DFT results

Pb3SnS4 in Pmm2
functional: mBJ
theoretical energy band gap: 0.90 eV

HfZrTi2Se2Te6 in Pm, (1,1) superlattice
functional: r2SCAN+rVV10
theoretical energy band gap: 0.00 eV

Zr2Rh in I4/mmm
functional: PBEsol+SOC
theoretical energy band gap: 0.00 eV
measured: Zr2Rh (I4/mcm): band gap = 0 eV (a metal, no gap)

CoNi4Ir7 in Cmmm
functional: HSEsol
theoretical energy band gap: 0.00 eV

MgZnO2 in P3m1, (2,2) superlattice
functional: M06-SX
theoretical energy band gap: 3.62 eV
measured: MgZnO2 (alloy, P63mc): band gap = 4.5 eV (film)

HfFeZn2Ag2 in P-4m2, 2 + 2 superlattice
functional: r2SCAN+SOC
theoretical energy band gap: 0.00 eV

Fe3AlSi2 in P4/mmm
functional: HSE12
theoretical energy band gap: 0.00 eV

MnWO4 in P2/c
functional: mTASK
remark: not the ground state
theoretical energy band gap: 2.43 eV

fluorite-type SnO2 in Fm-3m
functional: rev-vdW-DF2
theoretical energy band gap: 0.00 eV
measured: SnO2 (rutile, P42/mnm): band gap = 3.8 eV (powder, UV-vis-NIR diffuse reflectance)

InGa2As2Sb in Imm2
functional: r2SCAN
theoretical energy band gap: 0.00 eV

TiGaRuIr in P3m1, (3,3) superlattice
functional: PBEsol
theoretical energy band gap: 0.00 eV

HfZrAg2Sn4 in P4mm
functional: r2SCAN
theoretical energy band gap: 0.00 eV